{"formula": "ordered CoSi1.5Ge0.5", "sg": "Pn-3m", "xc": "LAK", "calculated E_g [eV]": 0.00}
{"formula": "epsilon-indium monoselenide", "case": "under biaxial strain of +1.2% in the (0001) plane", "xc": "r2SCANh", "calculated E_g [eV]": 1.04, "lab value": "unstrained InSe (P-6m2): band gap 1.31 eV (4 K, near-band-edge photoluminescence peak)"}
{"formula": "chalcopyrite copper gallium selenide", "case": "under biaxial strain of +2.25% in the (110) plane", "xc": "LDA", "V/N [A^3/atom]": 21.7, "lab value": "unstrained CuGaSe2 (I-42d): volume 21.76 Å³/atom (293 K, diffraction)"}
{"formula": "Ba2ZrPdO6", "sg": "Fm-3m", "xc": "PET-OMat-S+D3(BJ) (machine-learned potential)", "longitudinal wave velocity of the polycrystalline aggregate [km/s]": 6.305, "S-wave velocity of the polycrystalline material [km/s]": 3.631, "Debye temperature Θ_D from the average sound velocity [K]": 499.6}
{"formula": "Ba2RuInO6", "sg": "Fm-3m", "xc": "TASK", "remark": "not the ground state", "maximum local spin moment [μB]": 2.109}
{"formula": "Li2LaYTe4", "sg": "P2/m", "xc": "r²SCAN", "V/N [A^3/atom]": 30.6}
{"formula": "K3Y2LuTe6", "sg": "C2/m", "xc": "r2SCAN+rVV10", "V/N [A^3/atom]": 34.5}
{"formula": "Ti2Se3", "sg": "R-3c", "xc": "PET-OMat-S (machine-learned potential)", "bulk modulus B_0 [GPa]": 75}
{"formula": "PbYAgS2Se", "sg": "Cmcm", "case": "in the unit cell of BaYAgS2Se", "xc": "CAM-B3LYP", "calculated E_g [eV]": 4.60}
{"formula": "Th4N4I3Br", "sg": "I4mm", "xc": "GGA-PBEsol", "enthalpy of formation [eV atom⁻¹]": -1.98}
{"formula": "Ag2ZnSnSe3S", "sg": "Cm", "xc": "HSE", "V/N [A^3/atom]": 25.7}
{"formula": "ZnGePAs", "sg": "Cc", "xc": "HSEsol+SOC", "calculated E_g [eV]": 1.57}
{"formula": "SrNb2O6", "sg": "C2/m", "xc": "HSE", "enthalpy of formation [eV atom⁻¹]": -2.96}
{"formula": "SrCaMgAsP", "sg": "Cmc2_1", "xc": "PET-OMat-S+D3(BJ) (machine-learned potential)", "S-wave velocity of the polycrystalline material [km/s]": 3.129, "Debye temperature Θ_D from the average sound velocity [K]": 353.9}
{"formula": "HfTiNbSn", "sg": "P4mm", "xc": "WC", "DOS near E_F (about ±0.2 eV) [states/eV per atom]": 0.733, "⟨v_F⟩ [10⁵ m/s]": 3.630}
{"formula": "ScNi", "sg": "Pm-3m", "xc": "r2SCAN+SOC", "DOS near E_F (about ±0.2 eV) [states/eV per atom]": 0.650}
{"formula": "ordered Hg0.2Zn0.8S0.2Se0.8", "sg": "R3m", "case": "biaxially strained by +1% in the (10-10) plane, cell otherwise fixed", "xc": "WC", "calculated lowest direct bandgap [eV]": 0.196}
{"formula": "zinc cyanamide", "sg": "I-42d", "xc": "BLYP", "calculated E_g [eV]": 3.59, "lab value": "band gap 4.32 eV (indirect gap)"}
{"formula": "ZnP2", "sg": "P63/mmc", "xc": "r²SCAN", "enthalpy of formation [eV atom⁻¹]": 0.14, "lab value": "ZnP2 (tetragonal, P41212): formation enthalpy -101.7 kJ/mol, or -0.3513 eV/atom (298 K)"}
{"formula": "TiNbCN", "sg": "Pmm2", "xc": "AM05", "remark": "doubtful: it includes the strain energy of another functional's geometry", "enthalpy of formation [eV atom⁻¹]": -0.73}
{"formula": "LiCdPTe4", "sg": "I-4", "case": "-0.8% uniaxial strain along [110]", "xc": "r²SCAN", "remark": "without LO-TO splitting", "highest phonon wavenumber at q = 0 (without LO–TO splitting) [1/cm]": 354}
{"formula": "Ti2VSi3", "sg": "Amm2", "case": "12 GPa", "xc": "HSE", "V/N [A^3/atom]": 12.9}
{"formula": "NaIn2I3", "sg": "Immm", "case": "biaxially strained by -4.5% in the (010) plane, cell otherwise fixed", "xc": "LDA", "ΔE vs. the undeformed cell [meV/atom]": 31.91, "mean in-plane stress (negative in compression) [GPa]": -3.696}
{"formula": "silver metaborate", "sg": "C2/c", "xc": "r2SCAN+D3(BJ)", "lowest optical-branch frequency at the BZ center (negative for an imaginary mode) [1/cm]": 90.00}
{"formula": "Ca2CdO3", "sg": "P-3m1", "xc": "LDA", "V/N [A^3/atom]": 12.9}
{"formula": "TeSe2", "sg": "C2/m", "case": "+2% uniaxial strain along [001], other dimensions held", "xc": "optB88-vdW", "lowest optical-branch frequency at the BZ center (negative for an imaginary mode) [1/cm]": -70.88}
{"formula": "LaAgCuGa3", "sg": "P-6m2", "xc": "r²SCAN", "DOS near E_F (about ±0.2 eV) [states/eV per atom]": 0.289, "directionally averaged bare plasma frequency [eV]": 5.236, "ab-plane unscreened plasma frequency [eV]": 5.290, "intraband plasma frequency ω_p (E ∥ c) [eV]": 5.127, "(ρλ)_avg over directions [10⁻¹⁶ Ω m²]": 14.84, "in-plane ρ_0 × λ (⊥ c) [10⁻¹⁶ Ω m²]": 14.43}
{"formula": "Hf2TaC3", "sg": "P-3m1", "xc": "PET-OMat-S (machine-learned potential)", "Voigt–Reuss–Hill shear modulus [GPa]": 185.4, "Young's modulus E in the Hill approximation [GPa]": 447.6, "C11 [GPa]": 494.4, "C12 [GPa]": 126.2, "C13 [GPa]": 145.3, "C33 [GPa]": 471.6}
{"formula": "Tl3BiSe4", "sg": "I4/mmm", "xc": "LDA", "C33 [GPa]": 76.84, "C44 [GPa]": 11.35, "ν_VRH": 0.359, "longitudinal wave velocity of the polycrystalline aggregate [km/s]": 2.931, "S-wave velocity of the polycrystalline material [km/s]": 1.376, "Debye temperature Θ_D from the average sound velocity [K]": 154.6}
{"formula": "ordered MnFe2Al1.5In1.5", "sg": "I4/mmm", "xc": "GGA-PBEsol", "remark": "doubtful: it relaxed to a cell whose proportions differ from the given one's by over 8%; without LO-TO splitting", "highest phonon wavenumber at q = 0 (without LO–TO splitting) [1/cm]": 305}
{"formula": "Ca2Cu2Ga", "sg": "C2/m", "xc": "r2SCAN+D4+SOC", "V/N [A^3/atom]": 20.2}
{"formula": "MgCd5S6", "sg": "Cm", "case": "under biaxial strain of -1.2% in the (010) plane", "xc": "r²SCAN", "lowest optical-branch frequency at the BZ center (negative for an imaginary mode) [1/cm]": 42.22, "relative permittivity ε_r (electronic contribution, averaged over directions)": 5.117, "long-wavelength refractive index n_∞ averaged over polarisation directions": 2.262}